DFT results

CdMgB<sub>4</sub> in #69 / DFT-PBEsol / V/N 10 Å^3/atom
Pt<sub>6</sub>Pd<sub>2</sub>Si in #71, -1% axial strain in the [010] direction / DFT-r2SCAN / V/N 15 Å^3/atom
epsilon-Ag3Sn in Pmmn, -2% biaxial strain in the (100) plane / DFT-PBEsol / V/N 18 Å^3/atom [experiment: unstrained Ag3Sn (Pmmn): volume = 18.49 Å³/atom (diffraction)]
D019 GaFe<sub>3</sub> / WC / V/N 12 Å^3/atom [experiment: GaFe3 (Pm-3m): volume = 12.67 Å³/atom (diffraction)]
CdB2O4 in I4/m / MACE-MPA-0 (machine-learned potential) / V/N 11 Å^3/atom
Be<sub>2</sub>Cd<sub>3</sub>Se<sub>4</sub>Te in #160 / HISS / V/N 25 Å^3/atom
chalcopyrite cadmium silicon arsenide, 1 GPa / DFT-HSE06 / V/N 24 Å^3/atom
O$_4$PbPt in I4$_1$md / DFT-r2SCAN / V/N 12 Å^3/atom
CuLi<sub>2</sub>PS<sub>4</sub> in #121 / rVV10+U / V/N 19 Å^3/atom
rock-salt indium nitride / DFT-PBEsol / V/N 12 Å^3/atom [experiment: InN (P63mc): volume = 15.39 Å³/atom (diffraction)]
Sc<sub>2</sub>O in #186 / DFT-PBEsol / V/N 15 Å^3/atom
GaHg<sub>2</sub>CuSe<sub>3</sub>S in #9 / DFT-r2SCAN / V/N 25 Å^3/atom